platinum monogermanide (PtGe) (F-43m), pressure: 4 GPa | LDA | atomic volume 20.2 Å^3/atom [experimental value: PtGe (Pnma) at ambient pressure: volume 16.08 Å³/atom (diffraction)]
NbHfO4 (Pc) | SevenNet-l3i5 (machine-learned potential) | atomic volume 11.6 Å^3/atom
MgCd4Zn3O8 (Pm), -1.2% uniaxial strain along [001] | r2SCAN | atomic volume 14.0 Å^3/atom
YbSi (Cmcm), -0.8% uniaxial strain along [100] | r2SCAN | atomic volume 22.8 Å^3/atom
willemite-II trisilicon tetranitride, +2% biaxial strain parallel to (001) | PBE | atomic volume 9.9 Å^3/atom [experimental value: unstrained Si3N4 (P63/m): volume 10.39 Å³/atom (200 K, diffraction)]
Mn3Pd2O8 (R-3m) | PBE+U | atomic volume 12.2 Å^3/atom
C40 chromium disilicide, -1.5% biaxial strain parallel to (0001) | LDA | atomic volume 11.0 Å^3/atom [experimental value: unstrained CrSi2 (P6422): volume 12.02 Å³/atom (diffraction)]
Ti3Ta4C7 (Cm) | SevenNet-0 (machine-learned potential) | atomic volume 10.8 Å^3/atom
NbTaCN (Pmm2), +2.4% biaxial strain parallel to (010) | r2SCAN | atomic volume 11.5 Å^3/atom
SiPbN2F2 (Cmmm), at 7.5 GPa | PBE | atomic volume 12.3 Å^3/atom
W2RbO6 (Fd-3m), +0.8% biaxial strain parallel to (001) | PET-OMAD-S (machine-learned potential) | atomic volume 15.5 Å^3/atom
cubic SrVO3 (Pm-3m), at 12 GPa | PBE | atomic volume 10.9 Å^3/atom [experimental value: SrVO3 (Pm-3m) at ambient pressure: volume 11.33 Å³/atom (diffraction)]
Al4In2N3Sb3 (P3m1), pressure: 6 GPa | rVV10 | atomic volume 18.2 Å^3/atom
gallium monoarsenide (GaAs) | PBEsol | atomic volume 23.2 Å^3/atom [experimental value: volume 22.59 Å³/atom (diffraction)]
AlTi3N4 (P3m1) | PET-OMAD-S (machine-learned potential) | atomic volume 11.5 Å^3/atom
NbTa6C7 (Immm), -0.5% biaxial strain parallel to (001) | PBEsol | atomic volume 10.9 Å^3/atom
hcp cobalt metal (P6_3/mmc), pressure: 10 GPa | MEAM (force field) | atomic volume 10.6 Å^3/atom [experimental value: Co (P63/mmc) at ambient pressure: volume 11.07 Å³/atom (diffraction)]
Ru2WNbO8 (P2/m), +0.8% biaxial strain parallel to (100) | PBE | atomic volume 11.3 Å^3/atom
ScNbSi2 (Pmn21), -1.2% biaxial strain in the (010) plane | PBEsol | atomic volume 15.9 Å^3/atom
NbLiSe3 (R-3c), pressure: 1 GPa | PET-MAD-S 1.6 (machine-learned potential) | atomic volume 22.2 Å^3/atom
SrHfNi4Si4 (C2/m) | MACE-MPA-0 (machine-learned potential) | atomic volume 15.0 Å^3/atom
MoCrO5S (Pm) | PBE+D3(BJ) | atomic volume 17.2 Å^3/atom
CsCl-type TlCa (Pm-3m) | PET-MAD-S 1.6 (machine-learned potential) | atomic volume 28.6 Å^3/atom [experimental value: volume 28.47 Å³/atom (diffraction)]
Al3B3N4P2 (Amm2) | PBE+D3(BJ) | atomic volume 13.0 Å^3/atom
Bi4As (I4/mmm) | MACE-MPA-0 (machine-learned potential) (remark: doubtful: it relaxed to a cell whose proportions differ from the given one's by over 8%) | atomic volume 29.5 Å^3/atom
dilanthanum triselenide (La2Se3) (R-3m) | PET-OMat-S+D3(BJ) (machine-learned potential) | atomic volume 31.8 Å^3/atom
In2Al2O3S3 (R3), at 15 GPa | PBE | atomic volume 13.3 Å^3/atom
Zr2LaNaO6 (P4/mmm) | PBEsol | atomic volume 13.7 Å^3/atom
Rb2AgYCl6 (Fm-3m) | CHGNet 0.3.0+D3(BJ) (machine-learned potential) | atomic volume 29.4 Å^3/atom
ordered Cd0.75Mg0.25S0.75Se0.25 (P3m1) | PET-MAD-S 1.6 (machine-learned potential) | atomic volume 25.5 Å^3/atom
NiPdCo6 (Pm), -1.5% biaxial strain parallel to (001) | EAM (force field) | atomic volume 11.5 Å^3/atom
Y2AlBN4 (Cm), at 10 GPa | r2SCAN | atomic volume 12.1 Å^3/atom